Simulation summary

When V4Co5Sb5 (I-4) (+2% biaxial strain parallel to (100)) is calculated with HSE06 hybrid DFT (remark: doubtful: the step to a band edge, which was taken from another method's bands, may not hold here), the calculated smallest direct gap is 1.600 eV.
We ran PET-OMat-S (machine-learned potential) on Co2PtAl4 (R3m) (75% unlike-species pairs, R3m ordering) and found that its volume is 14 Å³/atom.
We ran r2SCAN meta-GGA on WFeIr2 (P4/mmm) and found that its volume is 14 Å³/atom.
We ran DFT (PBEsol) on MgZn5Te6 (P3m1) and found that its density is 5.367 g/cm³, its mean distance to the nearest neighbour is 2.639 Å, its lattice constant a is 4.324 Å, its lattice constant c is 21.34 Å and its mean distance from the Te site to its 4 nearest neighbours is 2.655 Å.
We ran DFT-LDA on TaS2 (R-3m) (under 6 GPa) and found that its density of states within about 0.2 eV of the Fermi level is 0.439 states/eV per atom and its mean Fermi velocity is 5.945 10⁵ m/s.
When TiV2N (P4/nmm) is calculated with OFR2, the density of states within about 0.2 eV of the Fermi level is 0.742 states/eV per atom.
When CsRb3Pb2Sn2 (Pm) is calculated with PET-OMAD-S (machine-learned potential), the shear modulus (Hill average) is 8.37 GPa, the Young's modulus (Hill average) is 20.71 GPa, the Poisson's ratio (Hill average) is 0.238, the longitudinal speed of sound in a polycrystal is 2.184 km/s, the transverse speed of sound in a polycrystal is 1.281 km/s and the elastic Debye temperature is 121.2 K.
We ran r2SCAN meta-GGA on Ti4TaC5 (I4/m) and found that its bulk modulus is 279 GPa.
When SrTa2O6 (C2/m) (+1.5% biaxial strain in the (100) plane) is calculated with SevenNet-l3i5 (machine-learned potential), the energy relative to the unstrained cell is 3.660 meV/atom and the mean in-plane stress, positive in tension is 2.545 GPa.
When Rb3VCO8 (Cm) is calculated with PET-MAD-S 1.6 (machine-learned potential), the lowest optical phonon at the zone centre (negative if imaginary) is 57.55 cm⁻¹.
When Fe2S3N (C2/m) (C2/m order with 0% unlike pairs) is calculated with HSE06 hybrid DFT, the magnetic moment is 0.2 μB/atom.
When NbRu4Al3 (Cmmm) is calculated with SG4 (remark: doubtful: it includes the strain energy of another functional's geometry), the formation energy is -0.6 eV/atom.
We ran DFT (PBEsol) on MnGa2Al6 (P-6) and found that its volume is 16 Å³/atom.
We ran r2SCAN meta-GGA on LaIn2BiTe4 (P2/m) and found that its bulk modulus is 29 GPa.
When Ca2Sn4Se3S3 (P2/m) is calculated with HSE06 hybrid DFT, the calculated band gap is 0.8 eV.
We ran HSE06 hybrid DFT on InAl2GaSb3As (Pm) (-1% biaxial strain parallel to (001)) and found that its calculated band gap is 0.2 eV.
When Co2Pd7 (P-31m) is calculated with DFT-LDA, the volume is 13 Å³/atom.
When WP (P63/mmc) is calculated with AM05 (remark: doubtful: it includes the strain energy of another functional's geometry), the energy relative to the Pnma structure is 754.4 meV/atom.
We ran r2SCAN meta-GGA on Ca2RuO4 (Cmce) and found that its magnetic moment is 0.3 μB/atom.
We ran r2SCAN meta-GGA on MnAl12 (Im-3) and found that its lattice constant a is 7.406 Å, its density is 3.096 g/cm³, its mean distance to the nearest neighbour is 2.641 Å, its shortest distance from Mn to its first shell of neighbours is 2.641 Å and its longest distance from Mn to its first shell of neighbours is 2.641 Å. Experimentally, it has a = 7.5 Å (1/0 cubic approximant).
When TiNBr (R-3m) (-0.75% biaxial strain in the (0001) plane) is calculated with r²SCAN+D3(BJ), the volume is 16 Å³/atom. Experiment gives unstrained TiNBr (Pmmn) a volume of 18.26 Å³/atom (diffraction).
When Hf3NbAl12 (Im-3m) is calculated with r2SCAN meta-GGA, the volume is 16 Å³/atom.
We ran r2SCAN meta-GGA on Sc4BiSe3 (Pmmm) (uniaxially strained by +1.2% along [010]) and found that its density of states within about 0.2 eV of the Fermi level is 0.566 states/eV per atom, its energy relative to the unstrained cell is 1.581 meV/atom and its uniaxial stress, positive in tension is 1.905 GPa.
We ran DFT (PBEsol) on Hf4ZrRh (P4/mmm) and found that its elastic constant C33 is 144.5 GPa, its elastic constant C44 is 68.13 GPa, its Poisson's ratio (Hill average) is 0.319, its longitudinal speed of sound in a polycrystal is 3.921 km/s, its transverse speed of sound in a polycrystal is 2.020 km/s and its elastic Debye temperature is 248.1 K.
We ran HSE06 hybrid DFT on Ba2Zn4Si3GeO14 (Pm) and found that its calculated band gap is 5.0 eV.
We ran r2SCAN meta-GGA on AgAl3Bi2Se2 (P-4m2) and found that its volume is 28 Å³/atom.
We ran rev-vdW-DF2 on Sn2As2Se5 (P-3m1) (applied [1-100]–[0001] shear of +3%) and found that its energy relative to the unstrained cell is 2.296 meV/atom and its shear stress is 0.888 GPa.
When Sr3Sc2O6 (I4/mmm) (applied [100]–[001] shear of +2.25%) is calculated with r2SCAN meta-GGA, the hole mass (harmonic mean over directions) is 1.300 m_e, the energy relative to the unstrained cell is 1.192 meV/atom and the shear stress is 1.120 GPa.
We ran DFT (PBEsol) on CuInBr4 (I-4) (remark: doubtful) and found that its hole mass (harmonic mean over directions) is 1.603 m_e.
When AuCo2InSn4 (P-3m1) is calculated with HSE06 hybrid DFT, the formation energy is 0.1 eV/atom.
When CsCl-type ScAg is calculated with PET-OMAD-S (machine-learned potential), the shear modulus (Hill average) is 32.17 GPa, the Young's modulus (Hill average) is 85.75 GPa, the elastic constant C11 is 107.4 GPa, the elastic constant C12 is 74.56 GPa, the elastic constant C44 is 50.31 GPa and the Poisson's ratio (Hill average) is 0.333.
When Hf2ZrSn2Se10 (P-3m1) (+2% biaxial strain parallel to (0001)) is calculated with r²SCANh, the calculated smallest direct gap is 1.912 eV.